Computed values

[r2SCANh] Sr₂MnO₃ (space group Pca2₁): theoretical band gap = 2.34 eV
[r²SCAN] MgCuAs (space group Pnma), (210) slab: surface energy = 0.65 J/m²
[r2SCAN+rVV10] GdBi₃O₆ (space group P-1): largest atomic moment = 6.85 μB, magnetisation = 0.00 T, lead of parallel spins over the best other order = -2 meV per magnetic atom
[r²SCAN] Ni5Pt6 (space group P1): largest atomic moment = 1.05 μB, magnetisation = 0.52 T, size of the spin polarisation at Fermi level = 57 %, lead of parallel spins over the best other order = 50 meV per magnetic atom
[r²SCAN] MoCo₃Ni₃ (space group P2₁/m): volume = 11.2 Å³ per atom
[HSE06+D3] As₂O₃ (space group Pnn2): theoretical band gap = 5.12 eV; vs expt.: As2O3 (phase not stated): band gap 4.0 eV (approximate value)
[r²SCAN] SrNbO₂ (space group I4/mmm): magnetisation = 0.00 T, size of the spin polarisation at Fermi level = 0.00 %, lead of parallel spins over the best other order = -7 meV per magnetic atom
[r²SCAN] alpha-LiAlH₄ (space group P2₁/c), (10-2) slab: ionization energy = 6.89 eV
[r2SCAN+rVV10] KAg₅Te₂Se (space group P4₂/mnm): formation energy = -0.34 eV per atom
[r²SCAN] SrMgFe₂ (space group Immm) (remark: the magnetic order is undecided): magnetic moment = 1.35 μB per atom
[r²SCAN] L21 Co₂VSi: largest atomic moment = 1.20 μB, magnetisation = 0.78 T, size of the spin polarisation at Fermi level = 100 %, lead of parallel spins over the best other order = 100 meV per magnetic atom
[HSE06] CuTaO₃ (space group C2/m): theoretical band gap = 2.89 eV; vs expt.: CuTaO3 (R-3c): band gap 2.23 eV (powder, diffuse reflectance)